Calculated properties

HSE03 gives Li3BiS3 (space group R3c) (at p = 15 GPa) a theoretical band gap of 2.33 eV. PBE+D3(BJ) gives Mg2SnHgO4 (space group R3m) a theoretical band gap of 0.00 eV. Experiment gives unstrained ZnS (zinc-blende, F-43m) a band gap of 3.67 eV (298 K, direct, optical absorption). MS2 gives zinc-blende ZnS (space group F-43m) (+1% biaxial strain in the (111) plane, other dimensions held) a theoretical band gap of 2.38 eV. As measured, unstrained SnS2 (2H, P-3m1) has a band gap of 2.2 eV (indirect). GW (G0W0 from PBE) gives 2H-stannic sulfide (ε_biax = -0.8% in the (0001) plane) a theoretical band gap of 2.15 eV. WC predicts that CoCu (space group Imma) has a theoretical band gap of 0.00 eV. PBE predicts that WSi (space group P-6m2) has a theoretical band gap of 0.00 eV. GLLB-SC predicts that Cd3SeTe2 (space group P3m1) has a theoretical band gap of 1.00 eV. RPBE predicts that Si3As4 (space group P63/m) has a theoretical band gap of 0.00 eV. PBEsol predicts that Cu3Al (space group Pmmn) has a theoretical band gap of 0.00 eV. PBE gives ordered Cd0.5Zn0.5O (space group Cm) (-3% biaxial strain parallel to (001), zero out-of-plane strain) (remark: doubtful: the gap is so narrow that the bands may be crossed or inverted) a theoretical band gap of 0.07 eV. When CdS0.8Te0.2 (alloy, wurtzite, P63mc) is measured, the optical gap is 2.0 eV (film, direct allowed transition, optical transmission). PBEsol+D3(BJ) gives ordered CdS0.8Te0.2 (space group R3m) (+1.5% [0001] uniaxial strain) a theoretical band gap of 0.00 eV. Measurements on KTaO3 (Pm-3m) find a band gap of 3.5 eV (perovskite, approximate). HSE06@PBE predicts that cubic potassium metatantalate (starting from the R3c structure) has a theoretical band gap of 3.94 eV. Experiment gives GaAlO3 (alloy, R-3c) a band gap of 6.45 eV (film, XPS energy-loss onset). LDA gives GaAlO3 (space group Cm) (ε_biax = -2% in the (010) plane) a theoretical band gap of 3.09 eV. PBEsol gives ordered InTe0.25Se0.5S0.25 (space group Fmm2) (ε_biax = -3% in the (001) plane) a theoretical band gap of 0.00 eV. HSE06 predicts that a free-standing 2D crystal of ordered W0.5Mo0.5Se2 (remark: doubtful: the k-points may have missed a band edge, or a crossing of bands) has a theoretical band gap of 0.33 eV. HSEsol predicts that ordered WSe0.5Te1.5 (space group P3m1) (ε_biax = +1.2% in the (0001) plane) has a theoretical band gap of 0.92 eV. In experiments on AlP (F-43m), the band gap is 2.45 eV (300 K). LDA (VWN) predicts that zinc-blende AlP (space group F-43m) has a theoretical band gap of 1.46 eV. AM05 predicts that TlGaSeTe (space group P4/mbm) has a theoretical band gap of 0.43 eV. When SnTe (Fm-3m) is measured, the band gap is 0.3 eV (0 K). LDA (VWN) predicts that SnTe (space group Pnma) has a theoretical band gap of 0.00 eV. PBE predicts that Zr2Te3 (space group R-3) (+1.5% [0001] uniaxial strain) has a theoretical band gap of 0.00 eV. Measurements on unstrained SrS (Fm-3m) find a band gap of 4.32 eV (an indirect gap, at an unstated temperature). LDA gives SrS (strontium monosulfide) (space group Fm-3m) (at the lattice parameters of SrSe) a theoretical band gap of 2.42 eV. LDA predicts that TaSbS5 (space group Pm) (at p = 12 GPa) has a theoretical band gap of 0.00 eV. GLLB-SC predicts that Mg4SiGe (space group R-3m) (+1.6% biaxial strain in the (0001) plane) has a theoretical band gap of 0.50 eV. PBE predicts that GePb3C3Sn (space group Pmm2) has a theoretical band gap of 0.00 eV.